With r2SCAN meta-GGA, we obtain for SrZn$_{2}$Cl$_{5}$F [Cm] (remark: doubtful: the cell and its end members may not have kept one structure) a SrZn$_{2}$F$_{6}$–SrZn$_{2}$Cl$_{6}$ mixing energy (C2/m endmembers as reference) of 32.24 meV/atom. With EAM (force field), we obtain for Ag5Al [P-62m] a cell volume per atom of 17 Å³/atom. Calculations on MnGe$_{4}$S$_{2}$Se$_{3}$ [R3m] with HSE06 hybrid DFT (remark: not the ground state) yield a cell volume per atom of 22 Å³/atom. With r2SCAN meta-GGA, we obtain for HfTaGa [Fmmm] an a-axis length of 5.171 Å, a lattice constant b of 9.019 Å, a c-axis length of 9.238 Å, a calculated density of 13.23 g/cm³ and a mean nearest-neighbour distance of 2.706 Å. With GGA-PBEsol, we obtain for Ba4SeTe3 [Pmmm] (at 4.5 GPa) a lowest optical phonon frequency at Γ (imaginary shown as negative) of 36.70 cm^-1. Calculations on Er$_{2}$BiTe [R-3m] with HSE06 hybrid DFT yield a net magnetization of 1.5 Bohr magnetons per atom. With LMBJ, we obtain for K$_{2}$Li$_{4}$BiAs [Pmm2] an electron band mass of 0.27 m_0. With MACE-MPA-0 (machine-learned potential), we obtain for BaNiRhP2 [I-4m2] a Voigt–Reuss–Hill shear modulus of 34.13 GPa, a VRH-averaged elastic modulus E of 87.69 GPa, a C$_{11}$ of 133.9 GPa, a C$_{12}$ of 37.96 GPa, a C$_{13}$ of 47.54 GPa and a C$_{33}$ of 86.42 GPa. Calculations on WPt$_{3}$ [Pm-3m] with HISS yield a cell volume per atom of 15 Å³/atom. Calculations on ZrSnBr$_{8}$ [P2] with optB88-vdW (remark: doubtful) yield a hole conductivity effective mass (directional harmonic mean) of 1.283 m_0. Calculations on Bi$_{2}$O$_{2}$Se [I4/mmm] (at 5 gigapascals) with OFR2 yield a cell volume per atom of 17 Å³/atom. In the lab, Bi2O2Se (I4/mmm) at ambient pressure shows a volume of 18.49 Å³/atom (diffraction). With GGA-PBEsol, we obtain for V2RhC [R3m] (remark: without LO-TO splitting) an ω$_{max}$(Γ) of 744 cm^-1. Calculations on VFe$_{2}$Cu [I-4m2] with MACE-MPA-0 (machine-learned potential) yield a cell volume per atom of 12 Å³/atom. Calculations on Au2GeSTe2 [P3m1] with HSE06 hybrid DFT yield an average DOS within approximately ±0.2 eV of the Fermi level of 0.375 states/eV per atom. Calculations on TaNi2Sn [Fm-3m] with rSCAN yield an average DOS within approximately ±0.2 eV of the Fermi level of 0.417 states/eV per atom and an average electron speed at the Fermi level of 5.039 10⁵ m/s. Calculations on MgS [P4/nmm] with LAK yield a calculated energy band gap of 3.5 eV.